[WC] PdRbCsH4 (Pmmm) (remark: without LO-TO splitting): highest phonon wavenumber at q = 0 (without LO–TO splitting) = 1831 1/cm
[DFT (PBEsol)] TlMg3N (Pm-3m) (remark: without LO-TO splitting): highest phonon wavenumber at q = 0 (without LO–TO splitting) = 430 1/cm
[WC] Au2HgSiTe4 (I-42m) (remark: without LO-TO splitting): highest phonon wavenumber at q = 0 (without LO–TO splitting) = 326 1/cm
[PET-MAD-S 1.6 (machine-learned potential)] CsRbS (F-43m) (remark: without LO-TO splitting): highest phonon wavenumber at q = 0 (without LO–TO splitting) = 138 1/cm
[DFT (PBEsol)] ZnSrC2O6 (R-3) (remark: without LO-TO splitting): highest phonon wavenumber at q = 0 (without LO–TO splitting) = 1406 1/cm
[PET-OMAD-S (machine-learned potential)] YAu2Ge2 (I4/mmm), on the lattice of YPd2Ge2 (remark: without LO-TO splitting): highest phonon wavenumber at q = 0 (without LO–TO splitting) = 336 1/cm
[DFT (PBEsol)] SrBaO4 (Cmmm), (100) plane strained biaxially by +1%, remaining dimensions unchanged (remark: without LO-TO splitting): highest phonon wavenumber at q = 0 (without LO–TO splitting) = 923 1/cm
[DFT (r2SCAN)] Al2RuTi (F-43m), P = 4 GPa (remark: without LO-TO splitting): highest phonon wavenumber at q = 0 (without LO–TO splitting) = 399 1/cm
[PET-MAD-S 1.6 (machine-learned potential)] RaN2 (C2/c) (remark: without LO-TO splitting): highest phonon wavenumber at q = 0 (without LO–TO splitting) = 1332 1/cm
[DFT (PBEsol)] Pt2RbSe3 (R-3m) (remark: without LO-TO splitting): highest phonon wavenumber at q = 0 (without LO–TO splitting) = 230 1/cm
[DFT (PBEsol)] CoNa2O2 (R-3m) (remark: without LO-TO splitting): highest phonon wavenumber at q = 0 (without LO–TO splitting) = 435 1/cm
[PET-OMAD-S (machine-learned potential)] AlNb5C2 (P-6m2) (remark: without LO-TO splitting): highest phonon wavenumber at q = 0 (without LO–TO splitting) = 649 1/cm
[SevenNet-0+D3(BJ) (machine-learned potential)] YLuPBiO8 (I-4m2) (remark: without LO-TO splitting): highest phonon wavenumber at q = 0 (without LO–TO splitting) = 949 1/cm
[DFT (LDA)] 1T-TaS2 (P-3m1), (0001) biaxial strain, ε = -1.2% (remark: without LO-TO splitting): highest phonon wavenumber at q = 0 (without LO–TO splitting) = 388 1/cm [lab value: unstrained TaS2 (2H, P63/mmc): highest zone-centre phonon 404 cm⁻¹ (single crystal, 300 K, Raman spectroscopy)]
[SevenNet-l3i5 (machine-learned potential)] Ga4BP4Sb (R3m), P = 3 GPa (remark: without LO-TO splitting): highest phonon wavenumber at q = 0 (without LO–TO splitting) = 513 1/cm
[DFT (PBEsol)] ZrCa6Se8 (Fm-3m), (111) biaxial strain, ε = -2.4% (remark: without LO-TO splitting): highest phonon wavenumber at q = 0 (without LO–TO splitting) = 270 1/cm
[DFT (r2SCAN)] Cd2Ge2AsP3 (C2), +2% axial strain in the [100] direction (remark: without LO-TO splitting): highest phonon wavenumber at q = 0 (without LO–TO splitting) = 365 1/cm
[PET-OMat-S (machine-learned potential)] OsCeNaH6 (F-43m), P = 8 GPa (remark: without LO-TO splitting): highest phonon wavenumber at q = 0 (without LO–TO splitting) = 1878 1/cm
[DFT (PBEsol)] ZnIrTiMg (F-43m) (remark: without LO-TO splitting): highest phonon wavenumber at q = 0 (without LO–TO splitting) = 316 1/cm
[r²SCAN+D3(BJ)] Al4Te2SeS (R3m) (remark: without LO-TO splitting): highest phonon wavenumber at q = 0 (without LO–TO splitting) = 454 1/cm
[rVV10] Ti2GeAsTe2 (P-4m2), cell parameters taken from Ti2SiAsTe2 (remark: without LO-TO splitting): highest phonon wavenumber at q = 0 (without LO–TO splitting) = 289 1/cm
[hybrid DFT (HSE06)] NiAsTe (Pmn21) (remark: without LO-TO splitting): highest phonon wavenumber at q = 0 (without LO–TO splitting) = 249 1/cm
[hybrid DFT (HSE06)] InGa4P3As2 (R3m), +0.5% uniaxial strain along [11-20] (remark: without LO-TO splitting): highest phonon wavenumber at q = 0 (without LO–TO splitting) = 384 1/cm
[hybrid DFT (HSE06)] RhAgK2H6 (P-3m1), cell parameters taken from Rb2AgRhH6 (remark: without LO-TO splitting): highest phonon wavenumber at q = 0 (without LO–TO splitting) = 1854 1/cm